Simulation summary

## As2 Mg3 Te2 Zn2 (space group P-4m2, #115)
r2SCANh results
calculated band-gap energy: 1.62 eV

## Cl9 Mo2 Rb3 (space group R3m, #160)
PBE results
calculated band-gap energy: 1.42 eV

## Sn4 Zr5 (space group P6₃/mcm, #193)
r²SCAN results
calculated band-gap energy: 0.00 eV

## LiPO3 (space group Aem2)
HSE06 results
calculated band-gap energy: 7.47 eV

## Br2 Hg3 O2 Pt1 (space group C2/c, #15)
r2SCAN+D4 results
calculated band-gap energy: 0.95 eV

## H₂Si₂CO₃ (space group C2, #5)
PBE results
calculated band-gap energy: 5.74 eV

## Be3OF4 (space group P2/m)
HSE06 results
calculated band-gap energy: 10.11 eV

## Cu4Mn3O8 (space group P2/m)
PBEsol results
calculated band-gap energy: 0.00 eV

## Cs2 Si1 Te4 Zn1 (space group C2, #5)
HSE06 results
calculated band-gap energy: 2.41 eV

## As1 In1 S4 (space group I-4, #82)
r²SCAN results
calculated band-gap energy: 2.25 eV

## Na2CaCu3O6 (space group P-1)
r²SCAN results
calculated band-gap energy: 0.26 eV

## Cs2 Cu1 F6 Mn1 (space group P4₂/mnm, #136)
r2SCAN+U results
calculated band-gap energy: 0.64 eV

## wurtz-stannite AgCd₂GaS₄
HSEsol results
calculated band-gap energy: 2.16 eV
lab value: band gap = 2.15 eV (300 K)

## Rb1 Se3 Ta1 (space group Cmc2₁, #36)
HSE06 results
calculated band-gap energy: 0.19 eV

## Dy2 O5 V1 (space group P2₁/c, #14)
r2SCAN+U results
remark: 4f levels left out
calculated band-gap energy: 1.43 eV

## Ca3 Te6 Y2 (space group R-3m, #166)
HSE06 results
calculated band-gap energy: 1.78 eV

## LiSO3F (space group P63)
DD-r2SCANH results
calculated band-gap energy: 11.88 eV

## K2 Np1 O4 Rb1 (space group P4/mmm, #123)
r²SCAN results
calculated band-gap energy: 0.00 eV

## double perovskite Ba2MgWO6 (space group Fm-3m)
evGW0 results
calculated band-gap energy: 4.93 eV

## Al1 O4 Ru1 (space group P2₁/c, #14)
HSE06 results
calculated band-gap energy: 1.76 eV

## Be1 Li1 P1 (space group F-43m, #216)
HSE06 results
calculated band-gap energy: 1.76 eV

## C4 Hf3 Pb2 Zr2 (space group R-3m, #166)
r²SCAN results
calculated band-gap energy: 0.00 eV

## Cl4 F6 O2 (space group P-1, #2)
HSE06 results
calculated band-gap energy: 3.67 eV

## Ba1 O3 Si1 (space group P2₁2₁2₁, #19)
DD-r2SCANH with spin-orbit coupling results
calculated band-gap energy: 8.31 eV

## Ca7Zr3Sb2O18 (space group P1)
r2SCANh results
calculated band-gap energy: 5.12 eV

## Ag1 Cs3 Sn4 (space group Imm2, #44)
HSE06 results
calculated band-gap energy: 1.02 eV

## Cd1 Cs1 Sb1 (space group P4/nmm, #129)
r²SCAN results
calculated band-gap energy: 0.00 eV

## pentahydrite (MgSO₄·5H₂O)
DD-r2SCANH results
calculated band-gap energy: 10.36 eV

## O6 Po1 Ra2 Ti1 (space group P4mm, #99)
r2SCANh results
calculated band-gap energy: 3.01 eV

## Cs2Si2O3S2 (space group Cmc21)
an optimally tuned hybrid with spin-orbit coupling results
calculated band-gap energy: 6.57 eV

## B1 Mn4 Pt4 (space group P4/mmm, #123)
r²SCAN results
calculated band-gap energy: 0.00 eV

## C2 Na1 O6 Y1 (space group P6₃/m, #176)
HSE06 results
calculated band-gap energy: 6.27 eV